Calculated properties

We ran r2SCAN on NiAlSi (nickel aluminum silicide) (space group F-43m) and found that its average volume per atom is 13.7 Å³ per atom. We ran r2SCAN on CaRhF5 (calcium rhodium fluoride) (space group C2/c) and found that its average volume per atom is 14.8 Å³ per atom. When SrAcI5 (strontium actinium iodide) (space group P2/m) is calculated with r2SCAN+rVV10, the average volume per atom is 46.7 Å³ per atom. We ran r2SCAN+rVV10 on As2S6Ti3 (space group R-3m) and found that its average volume per atom is 20.1 Å³ per atom. We ran r2SCAN on intermetallic Hf2MnInPb2 (space group P4/mmm) and found that its average volume per atom is 24.6 Å³ per atom. When Br2NTa (space group Imm2) is calculated with r2SCAN+rVV10, the average volume per atom is 23.4 Å³ per atom. In experiments on BaCu2O2 (I41/amd), the volume is 16.48 Å³/atom (diffraction). We ran r2SCAN on BaCu2O2 (barium copper oxide) (space group I41/amd) and found that its average volume per atom is 16.5 Å³ per atom. We ran r2SCAN+rVV10 on GaZrTe (gallium zirconium telluride) (space group P4/nmm) and found that its average volume per atom is 21.7 Å³ per atom.